At the PBEsol level, wurtz-stannite MgCu2SiSe4 (biaxial ε∥ = +4.5%, (010) plane) shows a directionally averaged hole effective mass (harmonic mean) of 0.666 m0, an energy relative to the unstrained structure of 28.04 meV/atom and an average in-plane stress (tensile positive) of 4.581 GPa.
According to GLLB-SC, C7H10O5 (space group P21) (at p = 1.5 GPa) (remark: doubtful) has a directionally averaged hole effective mass (harmonic mean) of 6.616 m0.
According to r2SCAN+rVV10, C5FeSe5 (space group C2/c) has a directionally averaged hole effective mass (harmonic mean) of 1.168 m0.
According to r2SCAN, NiCO3 (space group R-3c) (uniaxially strained by +2% along [1-100]) (remark: not the ground state) has a directionally averaged hole effective mass (harmonic mean) of 1.658 m0, a maximum local spin moment of 1.707 μB, an energy relative to the unstrained structure of 2.537 meV/atom and a uniaxial stress (tension positive) of 4.781 GPa. Experiment gives NiCO3 (R-3c) an ordered moment of 1.9 μB (for Ni, at 4.5 K, by neutron diffraction, on a powder).
At the r2SCAN+D3(BJ) level, SbS2 (space group C2/m) (biaxial ε∥ = +1.5%, (001) plane) (remark: doubtful) shows a directionally averaged hole effective mass (harmonic mean) of 0.498 m0.
At the r2SCAN+D3(BJ) level, C30H20 (space group P-1) (at p = 1 GPa) (remark: doubtful) shows a directionally averaged hole effective mass (harmonic mean) of 6.116 m0.
According to HLE16, SnC2N2Se2 (space group P-1) (remark: doubtful) has a directionally averaged hole effective mass (harmonic mean) of 0.925 m0.
According to PBEsol+D3, SrGeF (space group R-3m) (sheared by +6.75% between the [1-100] and [11-20] axes) has a directionally averaged hole effective mass (harmonic mean) of 0.835 m0, an energy relative to the unstrained structure of 10.43 meV/atom and a τ_shear of 2.418 GPa.
At the SCAN+rVV10 level, Cu2ZnTiSe4 (space group I-42m) shows a directionally averaged hole effective mass (harmonic mean) of 1.510 m0.
At the HSE06 level, HAlTeO5 (space group C2/c) (remark: doubtful) shows a directionally averaged hole effective mass (harmonic mean) of 3.611 m0.
At the TASK level, Li2BaNb2O7 (space group I4/mmm) (in the Li2SrNb2O7 lattice) shows a directionally averaged hole effective mass (harmonic mean) of 1.550 m0.
According to r2SCAN, PbHfO3 (space group Amm2) (in the PbTiO3 lattice) has a directionally averaged hole effective mass (harmonic mean) of 0.461 m0.
According to TASK, CsPo (space group Pbam) (+3% biaxial strain in the (001) plane, other dimensions held) has a directionally averaged hole effective mass (harmonic mean) of 0.826 m0.
At the optB88-vdW level, HfO3 (space group Cmcm) (remark: doubtful) shows a directionally averaged hole effective mass (harmonic mean) of 3.140 m0.
According to LDA, Cd2BiPO6 (space group Cmc21) (remark: doubtful) has a directionally averaged hole effective mass (harmonic mean) of 2.486 m0.
At the r2SCAN+D3(BJ) level, C2H12Ga2N2 (space group P21/c) (at p = 2 GPa) (remark: doubtful) shows a directionally averaged hole effective mass (harmonic mean) of 2.128 m0.